First-principles data

According to TASK, Pb2Cd2S3Se in Pmm2 has a hole mass (harmonic mean over directions) of 0.863 m_e. At the HSE level, Rb2Al2Se3S in P1 (at 1 GPa) shows a calculated smallest direct gap of 3.919 eV. According to GGA-PBEsol, ordered Hf<sub>0.5</sub>Ti<sub>0.5</sub>Cr<sub>2</sub> in Pmma (-4.5% uniaxial strain along [100]) has a volume of 13.5 Å³ per atom. According to r²SCAN, MoIrNi in P21/m has a density of states within about 0.2 eV of the Fermi level of 0.735 states/eV per atom, a shear modulus (Hill average) of 121.0 GPa, a Young's modulus (Hill average) of 319.5 GPa, a Poisson's ratio (Hill average) of 0.320, a longitudinal speed of sound in a polycrystal of 5.648 km/s and a transverse speed of sound in a polycrystal of 2.905 km/s. Experiment gives unstrained ZrO2 (phase not stated) a band gap of 5.8 eV. At the HSE level, zirconium oxide in I4<sub>1</sub>/amd (on the lattice of PbO2) shows a calculated band gap of 5.07 eV. At the GGA-PBEsol level, TiCu<sub>2</sub>Al in P4/mmm shows a density of states within about 0.2 eV of the Fermi level of 0.646 states/eV per atom, a mean Fermi velocity of 4.632 10⁵ m/s, a spin polarisation near the Fermi level of 2.77 %, a shear modulus (Hill average) of 65.96 GPa, a Young's modulus (Hill average) of 170.6 GPa and an elastic constant C11 of 183.5 GPa. At the HSE06+D3 level, ordered HfPtS<sub>1.5</sub>Se<sub>2.5</sub> in P3m1 (+2% uniaxial strain along [1-100]) shows a lattice constant a of 3.710 Å, a lattice constant c of 23.21 Å, a density of 7.525 g/cm³, a mean distance to the nearest neighbour of 2.517 Å, a shortest distance from S to its first shell of neighbours of 2.415 Å and a longest distance from S to its first shell of neighbours of 2.545 Å. According to r²SCAN, Zr3TiSe4 in Fdd2 (-1.6% biaxial strain in the (100) plane) has a lattice constant a of 12.37 Å, a lattice constant b of 14.31 Å, a lattice constant c of 6.907 Å, a density of 6.924 g/cm³, a mean distance to the nearest neighbour of 2.677 Å and a shortest distance from Se to its first shell of neighbours of 2.653 Å. Experimentally, MoSe2 (phase not stated) has a hole mass of 0.67 m_e (monolayer, spin-resolved, lighter of two spin-split valence bands). According to GGA-PBEsol, molybdenum(IV) selenide in P-6m2 (at 1 GPa) has a hole mass (harmonic mean over directions) of 1.109 m_e. At the MS-B86bl level, Mn<sub>3</sub>CuAl<sub>4</sub> in Pmmm (-2.4% biaxial strain in the (001) plane) shows a magnetic moment of 0.76 μB per atom. According to PET-OMat-S (machine-learned potential), RhAu<sub>8</sub> in I4/mmm (-3% uniaxial strain along [001]) has a volume of 17.5 Å³ per atom. According to r²SCAN, Ca<sub>2</sub>LaTaO<sub>6</sub> in P2<sub>1</sub>/c has a density of 5.882 g/cm³, a mean distance to the nearest neighbour of 2.100 Å, a lattice constant a of 5.660 Å, a lattice constant b of 5.998 Å, a lattice constant c of 9.967 Å and a β of the conventional cell of 124.1 °. According to SevenNet-0 (machine-learned potential), Fe7Ir in I4/mmm has a shear modulus (Hill average) of 44.17 GPa, a Young's modulus (Hill average) of 124.1 GPa, an elastic constant C11 of 316.8 GPa, an elastic constant C12 of 149.3 GPa, an elastic constant C13 of 204.6 GPa and an elastic constant C33 of 222.4 GPa. According to r²SCAN, lithiotantite (LiTa<sub>3</sub>O<sub>8</sub>) has a static dielectric constant of 27.5. According to DFT-LDA, Zn<sub>4</sub>InPbSi<sub>2</sub>As<sub>8</sub> in Amm2 (+2% uniaxial strain along [010], other dimensions held) has a density of states within about 0.4 eV of the Fermi level of 0.318 states/eV per atom. According to MGGAC, V2CoNi2Si4 in P3m1 has a density of states within about 0.2 eV of the Fermi level of 0.422 states/eV per atom, a spin polarisation near the Fermi level of 39.78 % and a largest spin moment on one atom of 0.863 μB. According to rVV10, C12H10Cl2HgN2O4 in P-1 has an electron effective mass of 4.82 electron masses. According to GGA-PBEsol, LaCdPO in R-3m has a lowest optical phonon at the zone centre (negative if imaginary) of 67.78 cm⁻¹. At the HSEsol level, TiNbSi<sub>2</sub>As<sub>2</sub> in P4mm (remark: without LO-TO splitting) shows a highest zone-center phonon of 440 cm⁻¹. As measured, CdTiO3 (R-3) has a formation enthalpy of -1231 kJ/mol, or -2.551 eV/atom (298 K, Barin's thermochemical tables). At the optPBE-vdW level, orthorhombic cadmium titanium oxide in Pnma (remark: doubtful: it includes the strain energy of another functional's geometry) shows a formation energy of -2.46 eV per atom. According to r²SCAN, ordered Hg<sub>0.75</sub>Cd<sub>0.25</sub>S<sub>0.5</sub>Se<sub>0.5</sub> in Cmm2 (on the lattice of Hg3ZnS2Se2) has a median energy of the optical transitions of 3.269 eV. According to HSE, Ti<sub>3</sub>WAl<sub>2</sub> in P4/mmm has a density of states within about 0.2 eV of the Fermi level of 0.323 states/eV per atom. At the r²SCAN level, Ru<sub>4</sub>CuNi in P3m1 shows a density of 11.31 g/cm³, a mean distance to the nearest neighbour of 2.573 Å, a lattice constant a of 2.665 Å, a lattice constant c of 12.57 Å and a mean distance from the Cu site to its 12 nearest neighbours of 2.655 Å. According to r²SCAN, NbWTa<sub>2</sub>Te<sub>8</sub> in Pmm2 has a calculated band gap of 0.00 eV.